With DFT-r2SCAN, we obtain for orthorhombic PtNiTe (Pnma, No. 62) a computed VBM–CBM gap of 0.00 eV.
Calculations on hexagonal PtMg₂Si (P6₃/mmc, No. 194) with DFT-PBE yield a net magnetic moment μ of 0.00 μ_B/atom.
Calculations on 12R-FeLiRb₂F₆ with r2SCAN+U yield a ΔE_f of -2.98 eV/atom.
Calculations on tetragonal TiLi₂K₂Se₄ (I-42m, No. 121) with HSEsol yield a ΔE_f of -1.36 eV/atom.
With DFT-r2SCAN, we obtain for tetragonal RhCa₂H₅ (I4mm, No. 107) a volume per atom of 11.6 Å3/atom.
With DFT-HSE06, we obtain for brannerite-type ZnV2O6 (C2/m) a computed minimum direct band gap of 3.85 eV. In the lab, it shows a smallest direct gap of 2.6 eV (powder, diffuse reflectance).
With DFT-r2SCAN, we obtain for orthorhombic Co₂YB₆ (Immm, No. 71) a shear modulus μ of 151 GPa and a Young modulus of 375 GPa.
Calculations on hexagonal NaLiCO₃ (sodium lithium carbonate) (P-62m, No. 189) with DFT-r2SCAN yield a volume per atom of 11.0 Å3/atom. In experiments on NaLiCO3 (P1), the volume is 10.78 Å³/atom (295 K, diffraction).
With DFT-r2SCAN, we obtain for triclinic MgAgSb (magnesium silver antimonide) (P-1, No. 2) a ρ of 5.93 g/cc, a formation energy ΔE_cp relative to the most competing phases of 87 meV per atom, an atomization energy per atom of 2.58 eV/atom and a density of states at the Fermi level of 0.24 per eV per atom.
With r2SCAN+U, we obtain for tetragonal FeBa₂IF₆ (P4/mmm, No. 123) a ρ of 3.34 g/cc and a formation energy ΔE_cp relative to the most competing phases of 264 meV per atom.
With DFT-PBE, we obtain for tetragonal PtIr₂TmB (P4/mmm, No. 123) a ΔE_f of -0.72 eV/atom.
Calculations on cubic CaCO₃ (calcium carbonate) (P2₁3, No. 198) with DFT-PBE yield a ρ of 2.58 g/cc, a formation energy ΔE_cp relative to the most competing phases of 55 meV per atom and an atomization energy per atom of 6.05 eV/atom. Experiment gives CaCO3 (R-3c) a cohesive energy of 5.916 eV per atom. Experiment gives CaCO3 (calcite, R-3c) a density of 2.7 g/cm³.